Computed values

According to MACE-MPA-0 (machine-learned potential), IrAl2 (space group P4/mmm) has a softest optical mode frequency at q = 0 (negative if unstable) of 161.8 1/cm.
At the SevenNet-l3i5 (machine-learned potential) level, PbHfSrBaO$_{6}$ (space group F$\bar{4}$3m) shows a softest optical mode frequency at q = 0 (negative if unstable) of -141.7 1/cm.
According to PBE+D3(BJ), HfSSe (space group C2/m) ([010], [001] shear strain component = +2.25%) has a softest optical mode frequency at q = 0 (negative if unstable) of 54.84 1/cm.
At the PBE level, 4H-silicon carbide (space group P6$_{3}$mc) (biaxially strained by +2.4% in the (0001) plane, cell otherwise fixed) shows a softest optical mode frequency at q = 0 (negative if unstable) of 190.4 1/cm and an average high-frequency dielectric constant of 7.264. In the lab, unstrained SiC (4-layer polytype, P63mc) shows an electronic permittivity of 6.56 (in the basal plane, long-wavelength limit of Cauchy fit to measured indices).
According to PBE+D3(BJ), Ca$_{2}$H$_{2}$ClBr (space group P4mm) (biaxial ε$_{∥}$ = -1%, (001) plane) has a softest optical mode frequency at q = 0 (negative if unstable) of 106.6 1/cm and an average high-frequency dielectric constant of 3.959.
According to MACE-MPA-0 (machine-learned potential), HfGe2TaO8 (space group C222) has a softest optical mode frequency at q = 0 (negative if unstable) of 70.73 1/cm.
According to MACE-MPA-0 (machine-learned potential), CrTaN$_{2}$ (space group Imm2) has a softest optical mode frequency at q = 0 (negative if unstable) of 170.7 1/cm.
According to MACE-MPA-0 (machine-learned potential), TaPb$_{2}$BiO$_{6}$ (space group Pmm2) has a softest optical mode frequency at q = 0 (negative if unstable) of -116.7 1/cm.
According to PET-OMat-S (machine-learned potential), TiCo (space group Pm-3m) (+1.5% biaxial strain in the (001) plane) has a softest optical mode frequency at q = 0 (negative if unstable) of 210.0 1/cm.
At the PBEsol level, Na2KBiF6 (space group Fm-3m) shows a softest optical mode frequency at q = 0 (negative if unstable) of -135.8 1/cm.
At the PBE level, cuprite-type silver oxide shows a softest optical mode frequency at q = 0 (negative if unstable) of 44.76 1/cm.
At the PBEsol level, Pb$_{2}$CaPSb (space group P3m1) shows a softest optical mode frequency at q = 0 (negative if unstable) of 39.35 1/cm.
At the PBEsol level, a free-standing 2D crystal of GaInSe$_{2}$ (+1% in-plane biaxial strain) shows a softest optical mode frequency at q = 0 (negative if unstable) of 44.33 1/cm.
At the PET-OMat-S+D3(BJ) (machine-learned potential) level, alpha-silver gallium oxide (space group R$\bar{3}$m) shows a softest optical mode frequency at q = 0 (negative if unstable) of 80.43 1/cm.
According to MACE-MPA-0 (machine-learned potential), Sn$_{2}$CuAu (space group P$\bar{6}$m2) has a softest optical mode frequency at q = 0 (negative if unstable) of 40.79 1/cm.
According to PET-OMAD-S (machine-learned potential), YScN$_{2}$ (space group C2) has a softest optical mode frequency at q = 0 (negative if unstable) of 149.1 1/cm.
At the TPSS level, a free-standing 2D crystal of MoSe$_{2}$ (molybdenum diselenide) (in-plane uniaxial ε = +2.4%, ⊥ shortest lattice translation) shows a softest optical mode frequency at q = 0 (negative if unstable) of 162.5 1/cm.
According to PBE+D3(BJ), a free-standing 2D crystal of HfS$_{2}$ (hafnium disulfide) has a softest optical mode frequency at q = 0 (negative if unstable) of 145.4 1/cm.
According to PET-MAD-S 1.6+D3(BJ) (machine-learned potential), Si$_{2}$CGe (space group I$\bar{4}$2d) (biaxial ε$_{∥}$ = -1%, (001) plane) has a softest optical mode frequency at q = 0 (negative if unstable) of 163.7 1/cm.
According to PET-OMat-S (machine-learned potential), Li2PdH4 (space group I4/mmm) has a softest optical mode frequency at q = 0 (negative if unstable) of 222.1 1/cm.
At the PBE level, CdZnO2 (space group P3m1) (+4.5% biaxial strain in the (0001) plane) shows a softest optical mode frequency at q = 0 (negative if unstable) of 76.53 1/cm.
At the MACE-MPA-0 (machine-learned potential) level, C15 Zn$_{2}$Zr (at a pressure of 2.5 GPa) shows a softest optical mode frequency at q = 0 (negative if unstable) of 101.2 1/cm.
At the PBEsol level, Tl$_{3}$AuNa$_{4}$ (space group P$\bar{4}$m2) (remark: doubtful: it relaxed to a cell whose proportions differ from the given one's by over 8%) shows a softest optical mode frequency at q = 0 (negative if unstable) of 30.32 1/cm.
According to MACE-MPA-0 (machine-learned potential), Zr$_{2}$TiPb$_{3}$O$_{9}$ (space group Cmmm) has a softest optical mode frequency at q = 0 (negative if unstable) of -136.8 1/cm.